Calculated properties

CuAgAl2O4 (space group I-4); GGA-PBEsol; volume: 11.7 Å³/atom
NiSc2In2 (space group #69); MACE-MPA-0 (machine-learned potential) (remark: doubtful: it relaxed to a cell whose proportions differ from the given one's by over 8%); volume: 20.5 Å³/atom
Co4RhNb (space group #216); r²SCAN; volume: 12.4 Å³/atom
B3 magnesium telluride; rSCAN; volume: 33.7 Å³/atom; vs experiment: MgTe (P63mc): volume 33.00 Å³/atom (diffraction)
CdLiNaO2 (space group #12); r²SCAN; volume: 12.8 Å³/atom
kesterite ZnAg2SiS4, under uniaxial strain of +0.8% in the [110] direction; r²SCAN+D3(BJ)-ATM; volume: 20.5 Å³/atom
ordered TiSSe0.5Te0.5 (space group #156); vdW-DF3-opt2; volume: 21.2 Å³/atom
In3VNb2Hf6 (space group #65); PET-OMat-S (machine-learned potential); volume: 20.8 Å³/atom
AlAu (space group #187); PET-OMat-S (machine-learned potential); volume: 19.0 Å³/atom
HgCd2STe2 (space group #44); HSE; volume: 31.9 Å³/atom
Be4CsP3 (space group #123), under uniaxial strain of -1% in the [100] direction; GAM; volume: 16.8 Å³/atom
Ru4NiPdAl4 (space group Amm2), -1.5% uniaxial strain along [001]; r²SCAN; volume: 13.2 Å³/atom
ordered Sn0.5Ge0.5O2 (space group #31); rigid-ion Morse (force field); volume: 10.6 Å³/atom
SnPb3SSe3 (space group #8); HSE; volume: 28.3 Å³/atom
Mo2CaO4 (space group #141), under uniaxial strain of +1.2% in the [100] direction; HSE; volume: 12.2 Å³/atom
Au2NiSi (space group #139); GGA-PBEsol; volume: 14.4 Å³/atom
Mg4ZnS3Se2 (space group R3m), +1% biaxial strain in the (0001) plane; LDA+U; volume: 22.7 Å³/atom
Sn2AlMgBa (space group #119); GGA-PBEsol; volume: 27.5 Å³/atom
ordered Ba0.5Sr0.5Te (space group #160); PET-MAD-S 1.6 (machine-learned potential); volume: 40.6 Å³/atom
MgCo2P2 (space group I4/mmm); vdW-DF3-opt2; volume: 12.7 Å³/atom
ordered Cs2ZnSn0.5Si0.5 (space group #38); r²SCAN; volume: 41.0 Å³/atom
CsSrCO3F (space group P-6m2), +0.75% biaxial strain in the (11-20) plane; SevenNet-0 (machine-learned potential); volume: 18.4 Å³/atom
GaPt2Mg4Si (space group #187); r²SCAN-L; volume: 17.3 Å³/atom
GaTi (space group #63); HSE; volume: 15.9 Å³/atom